Calculated properties

We ran DFT (PBE) on Ba3Ti2SnO9 (space group Cmmm) (-2% isotropic strain within the (001) plane) and found that its maximum first-shell bond length around oxygen is 2.079 Å and its out-of-plane strain ε_⊥ for the (001) orientation is 1.521 %.
We ran DFT (PBEsol) on LaScNiO4 (space group I4mm) and found that its cell parameter a is 3.681 Å, its cell parameter along the c axis is 12.00 Å, its theoretical density is 6.261 g/cc and its average nearest-neighbor distance is 1.975 Å.
We ran RPBE on Ag2AlBZrO6 (space group R3m) and found that its theoretical energy gap is 1.00 eV.
We ran DFT-LDA on Na3PS4 (space group P-421c) (at 3 GPa) (remark: without LO-TO splitting) and found that its highest-frequency Γ mode without LO–TO splitting is 560 1/cm. Experimentally, Na3PS4 (P-421c) at ambient pressure has a highest zone-centre phonon of 570 cm⁻¹ (powder, 100 K, Raman).
When SnGe2S3 (space group P3m1) is calculated with DFT (PBE), the effective mass of electrons is 0.20 m0.
We ran GFN1-xTB (tight binding) on 3R-tungsten(IV) sulfide (space group R3m) and found that its theoretical minimum direct band gap is 2.160 eV. As measured, it has a smallest direct gap of 2.06 eV (3R, 77 K, A exciton transition energy, exciton binding not added).
When BeCd2HgSe4 (space group Pmm2) is calculated with DFT-LDA, the heat of formation is -0.45 eV/atom.
We ran PBE0@PBE on Y2AlBN4 (space group Cm) and found that its theoretical minimum direct band gap is 4.072 eV.
When graphite (C) (space group P63/mmc) (+1% biaxial strain in the (0001) plane) is calculated with optB88-vdW, the lowest ω_opt(Γ) (< 0 if imaginary) is 63.12 1/cm.
We ran DFT (PBEsol) on TaW6Mo (space group P2/m) and found that its cell volume per atom is 15.9 Å³/atom.
We ran PET-OMat-S (machine-learned potential) on RuMoN2 (space group R-3m) and found that its heat of formation is 0.27 eV/atom.
We ran DFT (PBE) on m-zirconium(IV) oxide and found that its theoretical density is 5.721 g/cc, its average nearest-neighbor distance is 2.088 Å, its cell parameter a is 5.176 Å, its lattice parameter b is 5.228 Å, its cell parameter along the c axis is 5.364 Å and its angle β between the conventional lattice vectors a and c is 99.68 deg. In the lab, ZrO2 (P21/c) shows a density of 5.7 g/cm³ (baddeleyite, specific gravity) and a = 5.147, b = 5.204, c = 5.313 Å (X-ray powder diffraction, on the paper's own axes).
When Sr2SnTiO6 (space group P4/mmm) (starting from the P4/mmm structure) is calculated with GW (G₀W₀@PBE), the theoretical energy gap is 3.70 eV.
We ran DFT-LDA on ordered In0.75Ga0.25Sb0.25As0.75 (space group R3m) (+0.5% isotropic strain within the (0001) plane) and found that its strain-induced change in total energy is 0.530 meV/atom and its ⟨σ_∥⟩ (tension positive) is 0.609 GPa.
We ran DFT (PBEsol) on ordered W0.5Mo0.5Ge0.5Si1.5 (space group Cm) and found that its cell parameter a is 8.544 Å, its lattice parameter b is 3.224 Å, its cell parameter along the c axis is 6.454 Å, its theoretical density is 8.811 g/cc, its average nearest-neighbor distance is 2.597 Å and its angle β between the conventional lattice vectors a and c is 112.2 deg.
When ordered Mg0.5Zn0.5Se (space group P3m1) is calculated with GW (G₀W₀@PBE), the theoretical minimum direct band gap is 2.696 eV.